DFT results

In2SbP (space group I-42d) by HSE → theoretical Eg (direct) 0.70 eV, theoretical Eg (with SOC) 0.58 eV, crystal density 5.30 g/cc, E_compound − E_competing phases 27 meV/atom
Cs2SiSe4 (space group C2/m) by HSE → theoretical Eg (direct) 2.97 eV
TaLi5O5 (space group C2/m) by HSE → theoretical Eg (direct) 5.52 eV, theoretical Eg (with SOC) 5.36 eV
ErNaS2 (space group I4_1/amd) by HSE (remark: 4f levels left out) → theoretical Eg (direct) 3.00 eV
BiLaO3 (space group R3c) by HSE → theoretical Eg (direct) 4.62 eV, theoretical Eg (with SOC) 4.14 eV, crystal density 7.37 g/cc, E_compound − E_competing phases 89 meV/atom
corundum-type Ta2Mg4O9 by HSE → theoretical Eg (direct) 5.97 eV, theoretical Eg (with SOC) 5.91 eV
AlNaK2As2 (space group Ibam) by HSE → theoretical Eg (direct) 2.17 eV
praseodymium niobate (PrNbO4) (space group C2/c) by HSE (remark: 4f levels left out) → theoretical Eg (direct) 5.38 eV
Ga2Al4O10 (space group Pnnm) by HSE → theoretical Eg (direct) 5.70 eV
Zr4CaBa3O12 (space group I4mm) by HSE → theoretical Eg (direct) 4.89 eV, theoretical Eg (with SOC) 4.76 eV
La2BaO4 (space group Pnma) by HSE → theoretical Eg (direct) 4.62 eV
SnCu2Tl2S4 (space group Ibam) by HSE → theoretical Eg (direct) 1.54 eV, theoretical Eg (with SOC) 0.86 eV [experimental value: band gap 1.4 eV (powder)]
titanium(IV) carbonate (Ti(CO3)2) (space group P2_1/c) by HSE → theoretical Eg (direct) 3.70 eV
CdHgSe2 (space group P-4m2) by HSE → theoretical Eg (direct) 0.64 eV
GaInTe3 (space group Cc) by HSE → theoretical Eg (direct) 1.41 eV, theoretical Eg (with SOC) 1.20 eV
CuAgGeSe3 (space group Cc) by HSE → theoretical Eg (direct) 0.45 eV, theoretical Eg (with SOC) 0.40 eV
BiErCl6 (space group C2) by HSE06+D3 (remark: 4f levels left out) → theoretical Eg (direct) 5.08 eV, theoretical Eg (with SOC) 4.04 eV
KAuO (space group I4/mmm) by r²SCAN+U → theoretical Eg (direct) 2.08 eV
C6H8N4 (space group Pna2_1) by HSE → theoretical Eg (direct) 2.27 eV
orthorhombic CaGe2O5 by HSE → theoretical Eg (direct) 4.89 eV, theoretical Eg (with SOC) 4.89 eV, crystal density 5.07 g/cc, E_compound − E_competing phases 5 meV/atom [experimental value: CaGe2O5 (phase not stated): density 4.86 g/cm³]
In2GeS (space group I-42d) by HSE → theoretical Eg (direct) 0.61 eV, theoretical Eg (with SOC) 0.59 eV
Hg2AgBSe4 (space group I-4) by r²SCAN+rVV10 → theoretical Eg (direct) 0.10 eV
Li2GeO3 (space group Cmc21) by HSE → theoretical Eg (direct) 5.78 eV, crystal density 3.50 g/cc, E_compound − E_competing phases -37 meV/atom [experimental value: optical gap 6.0 eV, density 3.53 g/cm³ (294 K)]
Ag2KSbS4 (space group I-42m) by HSE → theoretical Eg (direct) 2.37 eV, theoretical Eg (with SOC) 1.71 eV, crystal density 4.00 g/cc, E_compound − E_competing phases -9 meV/atom